DFT results

When CaLa3Te4 (Cmmm) is calculated with LDA, the formation energy is -1.6 eV per atom.

We ran r2SCAN+rVV10 on Ag2CdSiSeS3 (Pmn21) and found that its crystallographic density Dx is 4.89 g cm⁻³, its decomposition energy ΔEd (compound minus competing phases) is 18 meV/atom and its cohesive energy per atom is 3.57 eV per atom.

When the NbMo2O6(110) surface (P4_2nm) is calculated with r2SCAN+U+rVV10, the E_surf is 1.2 J/m².

We ran HSE06 on Sr2TmNbO6 (Imm2) (remark: 4f levels left out) and found that its calculated energy gap is 4.5 eV.

When CdAlAsSe (R3m) is calculated with r2SCAN+rVV10, the crystallographic density Dx is 4.86 g cm⁻³, the decomposition energy ΔEd (compound minus competing phases) is 10 meV/atom and the cohesive energy per atom is 3.36 eV per atom.

When the YFe2B6(121) surface (Immm) (non-spin-polarized) is calculated with r2SCAN, the E_surf is 2.1 J/m².

We ran r2SCAN on Fe7Ga (P4/mmm) and found that its crystallographic density Dx is 8.05 g cm⁻³, its decomposition energy ΔEd (compound minus competing phases) is 5 meV/atom, its cohesive energy per atom is 4.50 eV per atom and its electronic density of states at the Fermi level N(EF) is 0.54 per eV per atom.

When Ca2WO5 (P2_1/c) is calculated with r2SCAN+U, the atomic volume is 13 Å³/atom.

We ran r2SCAN on the (10-12) surface of Ti2GeN (P63/mmc) and found that its E_vac − EF is 3.6 eV.

We ran r2SCAN+rVV10 on Cs3Mo15Te17 (P63/m) and found that its shear modulus μ is 16 GPa and its E is 41 GPa.

When Cd2TeO5 (C2/c) is calculated with the study of doping limits (r2SCAN, against HSE06's band edges), the n-type Fermi-level limit below EC is -0.64 eV and the lowest Fermi level attainable by p-type doping, referenced to the VBM is 1.52 eV.

When Ca4CdSe5 (R3m) is calculated with r2SCAN+rVV10, the atomic volume is 33 Å³/atom.

When Mg6Se5S (C2/m) is calculated with r2SCAN, for its lowest face, the specific surface energy is 0.40 J/m² and the ionization potential of the surface is 5.60 eV.

We ran r2SCAN on the ScNiB4(121) surface (Pbam) (non-spin-polarized) and found that its E_surf is 2.2 J/m².

When Fe3AlSi2 (P6/mmm) is calculated with r2SCAN, the compression modulus is 148 GPa.

We ran an optimally tuned hybrid (PBE-based, with a spin-orbit correction) on NaLuTe2 (R-3m) and found that its excess of the minimum direct energy gap over Eg as predicted by the optimally tuned hybrid is 1.33 eV.

When double perovskite Sr2YTaO6 is calculated with HSE06, the calculated lowest direct bandgap is 5.55 eV, the calculated energy gap including spin-orbit interaction is 5.48 eV, the crystallographic density Dx is 6.40 g cm⁻³ and the decomposition energy ΔEd (compound minus competing phases) is -36 meV/atom. Experimentally, it has a band gap of 4.7 eV (powder, diffuse reflectance).

We ran r2SCAN on LaGe (Pnma) and found that its crystallographic density Dx is 6.52 g cm⁻³, its decomposition energy ΔEd (compound minus competing phases) is 16 meV/atom, its cohesive energy per atom is 4.83 eV per atom and its electronic density of states at the Fermi level N(EF) is 0.74 per eV per atom.

When Cs2PSe5 (P-1) is calculated with HSE06, the calculated energy gap is 2.3 eV.

When the Hf3Zr5N8(11-20) surface (R-3m) (slab: large) is calculated with RPBE, the energy of hydrogen adsorption with the revised Perdew–Burke–Ernzerhof (RPBE) functional is -1.28 eV, the energy of nitrogen adsorption with the revised Perdew–Burke–Ernzerhof (RPBE) functional is -1.32 eV and the ΔE_H* − ΔE_N* (RPBE) is 0.046 eV.

We ran r2SCAN on the Bi3TaO7(010) surface (C222_1) and found that its VBM depth below vacuum is 5.3 eV.

When Zr2B (P4_2/mnm) is calculated with r2SCAN, the calculated energy gap is 0.0 eV.

When Cu8Si3CS12 (P1) is calculated with B3LYP, the formation energy is -0.4 eV per atom.

When Sc6GeS4 (C2/m) is calculated with r2SCAN, the shear modulus μ is 56 GPa and the E is 138 GPa.